DFT results

With PET-OMat-S (machine-learned potential), we obtain for HgZn2STe2 (P3m1) (remark: without LO-TO splitting) a highest Γ-point phonon frequency of 281 1/cm. With LDA, we obtain for rock-salt AgCl (under uniaxial strain of +1.5% in the [001] direction) a cell volume per atom of 20 Å3/atom. In experiments on unstrained AgCl (Fm-3m), the volume is 21.33 Å³/atom (diffraction). With HSE06, we obtain for an atomically thin sheet of CoBr2 (ε_biax = -1.5% in plane) a largest local magnetic moment (spin contribution) of 2.615 Bohr magnetons. Calculations on an atomically thin sheet of Bi2AsSb3Se4Te5 (uniaxial Δa/a0 = -2.4%, with a the shortest lattice vector) with LDA yield a transverse in-plane strain ε_trans of 0.577 %. Calculations on Li2MnV3O8 (R3m) (under uniaxial strain of -1% in the [0001] direction) with PBE (remark: doubtful: the gap is so narrow that the bands may be inverted) yield a directionally averaged hole effective mass (harmonic mean) of 2.103 mₑ. With PBE, we obtain for Sr2TiPbO6 (Amm2) a min. optical phonon freq. at Γ (imag. as negative) of 53.74 1/cm, an ε∞ (isotropic average) of 5.446 and a direction-averaged n(0) of 2.334. With r2SCAN, we obtain for YLuAl2O6 (P-3m1) (under uniaxial strain of +2.4% in the [0001] direction) an effective mass of electrons of 0.39 mₑ. Calculations on TiTa5C6 (P-3m1) with r2SCAN yield a ΔEf of -0.8 eV/atom.